At the SCAN level, a two-dimensional structure of HfSSe (remark: doubtful) shows an E_vac − E_VBM of 6.9 eV.
At the rev-vdW-DF2 level, a two-dimensional structure of WMoSeTe3 (C2/m) (2 layers) shows a mean distance to the closest neighbouring atom of 2.639 angstrom, a thickness t measured between outermost atomic centres of 10.59 angstrom and a mean interlayer distance of 6.907 angstrom.
At the PW91 level, intermetallic Ti4AuZn (C2/m) shows a formation energy per atom of -0.3 eV/atom.
According to LDA, the barium lead germanide Ba3Pb2Ge7 (C2/m) (remark: doubtful) has a density of states within about 0.4 eV of the Fermi energy of 0.486 states/eV per atom.
At the PBEsol level, the titanium niobium nitride Ti2NbN3 (P-3m1) shows an a-axis length of 3.003 angstrom, a c lattice constant of 7.449 angstrom, a crystal density of 6.582 g/cm3, a mean distance to the closest neighbouring atom of 2.115 angstrom and a minimum atomic pair distance r_min of 2.098 angstrom.
At the PBE level, the (110) surface of CuSnAs2 (I-42d) (8.2 Å film) shows a mean distance to the closest neighbouring atom of 2.431 angstrom, a slab thickness between the outermost nuclei of 6.934 angstrom and a minimum atomic pair distance r_min of 2.348 angstrom.
At the r2SCAN+rVV10 level, the (001) face of lanthanum manganese silicide LaMnSi2 (Cmcm) (10.0 Å film) (remark: doubtful: it includes the strain energy of another functional's geometry) shows a γ_surf of 1.5 J/m2.
According to PBE, intermetallic Pt2Ga3 (P-3m1) has a density of states within about 0.2 eV of the Fermi energy of 0.230 states/eV per atom.
At the PBEsol level, a neutral Zr vacancy in a sheet of ZrTaS4 (36-atom cell, from the pure elements) shows a formation enthalpy of 5.4 eV.
At the LDA level, a sheet of W2SeTe3 (C2/m) (1 layer) (remark: doubtful: it includes the strain energy of another functional's geometry) shows a formation energy per atom of 0.0 eV/atom.
At the PBEsol level, the (010) face of intermetallic WMo4 (Fmmm) (8.9 Å film) shows a work function of 4.8 eV.
According to r²SCAN, GaAl2PAs2 (Cm) has an a-axis length of 13.14 angstrom, a cell parameter along the b axis of 3.967 angstrom, a c lattice constant of 5.601 angstrom and an angle β between the conventional lattice vectors a and c of 115.2 deg.
According to PBE, MnV (Pm-3m) (remark: doubtful: it includes the strain energy of another functional's geometry) has a formation energy per atom of -0.2 eV/atom.
At the PBEsol level, a neutral Nb-on-Ta antisite defect in tantalum niobium phosphide TaNbP2 (Imm2) (32-atom cell) shows a density of states within about 0.4 eV of the Fermi energy of 0.290 states/eV per atom.
At the LAK level, the (100) face of GeSiO4 (C2) (4.2 Å film) shows an electron affinity of 3.6 eV.
According to PBE, a neutral O-site vacancy (site 5 of 6) in hafnium zirconium oxide Hf3ZrO8 (Pmm2) (24-atom cell) has a calculated maximum gap around the Fermi energy of 2.478 eV and a calculated gap between the highest occupied and lowest unoccupied levels of 1.184 eV.
According to PBEsol, the hafnium nickel silicide HfNiSi2 (Pmn21) has an a-axis length of 3.837 angstrom, a cell parameter along the b axis of 5.617 angstrom and a c lattice constant of 5.119 angstrom.
At the PW91 level, the (010) face of rubidium potassium copper oxide RbKCu2O4 (Amm2) (7.0 Å film) shows an electron affinity of 3.6 eV.
According to r2SCAN+D3(BJ), the tungsten molybdenum sulfide WMoS4 (Cm) has a volume per atom of 18 Å3/atom.
At the PBEsol level, the tin zinc oxide Sn3ZnO4 (P-1) shows a volume per atom of 17 Å3/atom.
At the SevenNet-l3i5 (machine-learned potential) level, MgCdZnCuO4 (Pm) shows a volume per atom of 13 Å3/atom.
According to LDA, the tantalum tungsten carbide Ta3WC4 (Pm-3m) (remark: doubtful: it includes the strain energy of another functional's geometry) has a formation energy per atom of -0.5 eV/atom.
According to rev-vdW-DF2, the (010) face of In2GaP2As (Imm2) (18.4 Å film) has an electron affinity of 4.4 eV.
At the PBE+D3(BJ) level, a two-dimensional structure of hafnium sulfide HfS2 (P63mc) (1 layer) shows an E_vac − E_VBM of 6.3 eV.
At the r2SCAN+rVV10 level, Sn4S5Se3 (P3m1) shows a conduction-band effective mass of 0.62 m₀.
According to r²SCAN, Cd5AgIn2 (I4/mmm) has a crystal density of 8.527 g/cm3, a mean distance to the closest neighbouring atom of 3.140 angstrom, an a-axis length of 6.280 angstrom, a c lattice constant of 8.885 angstrom, an avg. distance from Ag to its 12 NNs of 3.140 angstrom and an avg. distance from Cd to its 12 NNs of 3.140 angstrom.
At the PBEsol level, the tantalum niobium carbide TaNbC (P3m1) shows an a-axis length of 3.101 angstrom and a c lattice constant of 14.81 angstrom.
According to r2SCAN+D3(BJ), a two-dimensional structure of molybdenum tungsten sulfide MoW3S8 (R3m) (1 layer) has a calculated direct band gap of 1.900 eV. When Mo0.25W0.75S2 (alloy, P63/mmc) is measured, the band gap is 2.27 eV (1 layer, 300 K, scanning tunnelling spectroscopy).
According to PBE, chalcopyrite ZnSiAs2 has a crystal density of 4.541 g/cm3, a mean distance to the closest neighbouring atom of 2.416 angstrom, an a-axis length of 5.673 angstrom, a c lattice constant of 11.06 angstrom and an avg. distance from Si to its 4 NNs of 2.396 angstrom. In the lab, it shows a density of 4.69 g/cm³ (298 K, pycnometry) and a = 5.61, c = 10.88 Å (chalcopyrite, 298 K).
According to PBE, the (110) face of intermetallic W2Mo (C2/m) (9.0 Å film) has a work function of 4.0 eV.
At the HSE06@PBE level, Si6CN7 (Pm) (far pair) shows a calculated maximum gap around the Fermi energy of 2.951 eV, a calculated gap between the highest occupied and lowest unoccupied levels of 1.687 eV, a net spin magnetic moment per cell of 2 μB and a largest on-site spin moment of 0.228 μB.
At the PBE level, Ca12N4As3P (Pm) shows a volume per atom of 22 Å3/atom.